Computed values

Pd2AuCu3 in P4/mmm; GGA-PBEsol; ρ × λ parallel to the c axis: 13.81 10⁻¹⁶ Ω m²
In$_{4}$P$_{3}$Sb in I$\bar{4}$2m; r²SCAN; volumetric mass density: 5.020 g/cm3; average nearest-neighbour interatomic distance: 2.594 Å; lattice parameter along the a axis: 6.069 Å; unit-cell parameter c: 12.10 Å; ⟨d$_{NN}$⟩ (In site, 4-fold coordination): 2.629 Å
AlCd$_{2}$KS$_{4}$ in I$\bar{4}$2m; r²SCAN+rVV10+SOC; electron band mass: 0.20 m_e
MoCu2Ni in P4/mmm; HSE06; calculated electronic band gap: 0.0 eV
tungsten mononitride in P6$_{3}$/mmc; r²SCAN; mean atomic volume: 10 Å³/atom; vs experiment: WN (P-6m2): volume 10.23 Å³/atom (diffraction)
BaCl$_{6}$KRbSr in R3; PET-OMAD-S+D3(BJ) (machine-learned potential); bulk modulus K: 22 GPa
CdCu$_{4}$O$_{6}$Sr in Pmm2; PBEsol+D3(BJ) (remark: doubtful: it includes the strain energy of another functional's geometry); ΔH$_{mix}$ relative to SrCu$_{2}$O$_{3}$ (Pmmn) and CdCu$_{2}$O$_{3}$ (Pmmn): 8.619 meV per atom
elpasolite-type AlCs$_{2}$F$_{6}$Na, biaxially strained by +2% in the (001) plane, cell otherwise fixed; DD-r²SCANH; calculated direct band gap: 12.34 eV